DFT results

## W2Si3C5 in R3m
DFT-HSE06 results
density of states within about 0.2 eV of the Fermi energy: 0.231 states/eV per atom

## Mg2NF in I41/amd
DFT-HSE06 results
calculated minimum direct band gap: 3.650 eV

## PtPdAgGa in P4mm
DFT-PBEsol results
remark: without LO-TO splitting
highest-frequency Γ mode without LO–TO splitting: 225 cm⁻¹

## TiMoSe2Te2 in P-6m2
DFT-HSE06 results
remark: doubtful: it includes the strain energy of another functional's geometry
formation energy: -0.61 eV atom⁻¹

## scheelite-type YVO₄ in I4₁/a, +1% uniaxial strain along [001]
DFT-PBEsol results
remark: without LO-TO splitting
highest-frequency Γ mode without LO–TO splitting: 832 cm⁻¹
measured: unstrained YVO4 (I41/a): highest zone-centre phonon = 828 cm⁻¹ (Raman scattering)

## BaMgAsBr in P4/nmm
PET-MAD-S 1.6 (machine-learned potential) results
modulus of rigidity (Hill average): 17.41 GPa
isotropic Young's modulus in the Voigt–Reuss–Hill (VRH) scheme: 44.31 GPa
elastic stiffness coefficient c11: 61.43 GPa
elastic stiffness coefficient c12: 23.58 GPa
elastic stiffness coefficient c13: 18.92 GPa
elastic stiffness coefficient c33: 49.23 GPa

## Ir₂PdZn₃ in P4/mmm
DFT-HSE06 results
calculated E_gap: 0.00 eV

## VW in Pm-3m, 1 + 1 superlattice
DFT-PBEsol results
resistivity ρ at 300 K: 6.3 uOhm cm

## CaPdH2 in R-3m
DFT-PBEsol results
lowest Γ-point phonon frequency excluding acoustic modes (imaginary reported as negative): 126.7 cm⁻¹

## Pb₃SiO₈ in Cmmm, on the lattice of Sn3SiO8
r2SCANh results
calculated E_gap: 1.44 eV

## Al₅BiAs₂Se₃ in Pmm2
r2SCAN+D3(BJ) results
volume per atom: 25.3 A^3/atom

## TaTiMoRh in P4mm
PET-OMat-S (machine-learned potential) results
modulus of rigidity (Hill average): 73.89 GPa
isotropic Young's modulus in the Voigt–Reuss–Hill (VRH) scheme: 197.4 GPa
elastic stiffness coefficient c11: 308.7 GPa
elastic stiffness coefficient c12: 179.3 GPa
elastic stiffness coefficient c13: 115.6 GPa
elastic stiffness coefficient c33: 364.3 GPa

## BaSb₂O₆ in P4/mmm, +2% biaxial strain in the (001) plane
DFT-r2SCAN results
out-of-plane strain normal to (001): -1.115 %

## Sn₄GeTe₅ in R-3m
PBE0 results
calculated minimum direct band gap: 0.682 eV

## CaSr₅As₄ in P-3m1
DFT-HSE06 results
remark: doubtful: it includes the strain energy of another functional's geometry
formation energy: -1.22 eV atom⁻¹

## Ca2ZrFeO6 in Fm-3m, on the lattice of Ba2ZrFeO6
DFT-HSE06 results
lowest Γ-point phonon frequency excluding acoustic modes (imaginary reported as negative): -435.3 cm⁻¹